Computed values

Calculations on Ti₂Ru₃Ga in P4/mmm, no. 123 with r²SCAN yield a volume of 14.1 Å³/atom.

Calculations on ordered Sn₀.₂₅Ge₀.₂₅Si₀.₅C in I-4, no. 82 with SevenNet-0 (machine-learned potential) yield a volume of 12.3 Å³/atom.

With r²SCAN, we obtain for MoCo₂Ni in Fmmm, no. 69 a volume of 11.4 Å³/atom.

With GGA-PBEsol, we obtain for BaCu₂Si in P6₃/mmc, no. 194 a volume of 20.6 Å³/atom.

Calculations on TiWSi in Pnma with r2SCAN+SOC yield a volume of 15.2 Å³/atom.

Calculations on BaPdAs in P-6m2, no. 187 with r²SCAN yield a volume of 26.2 Å³/atom.

With PET-MAD-S 1.6 (machine-learned potential), we obtain for ordered Zr₀.₇₅Ti₀.₂₅Se in Fdd2, no. 43 a volume of 19.5 Å³/atom.

Calculations on MgAl₂O₄ in R3m, no. 160 with SevenNet-0 (machine-learned potential) yield a volume of 9.7 Å³/atom. Experimentally, MgAl2O4 (Fd-3m) has a volume of 9.45 Å³/atom (diffraction).

Calculations on BeCd₂Hg₂S₅ in P1, no. 1 with r²SCAN yield a volume of 22.9 Å³/atom.

With r²SCAN, we obtain for Al₃As₂Sb in P6₃mc, no. 186 a volume of 25.0 Å³/atom.

With MACE-MPA-0 (machine-learned potential), we obtain for VGeO₄ in I4₁md, no. 109 a volume of 10.1 Å³/atom.

With SevenNet-l3i5 (machine-learned potential), we obtain for Ba₃Cu₆SiGe₂ in C2/m, no. 12 a volume of 22.2 Å³/atom.

Calculations on NiHf in P31m, no. 157 with r²SCAN yield a volume of 15.7 Å³/atom.

Calculations on ZrTi₅N in Cm, no. 8 with BEEF-vdW yield a volume of 16.3 Å³/atom.

With r²SCAN, we obtain for Ga₄P₂NSb in Cm, no. 8 a volume of 19.9 Å³/atom.

With r²SCAN, we obtain for Ba₂CaPbSe₄ in P2/m, no. 10 a volume of 32.1 Å³/atom.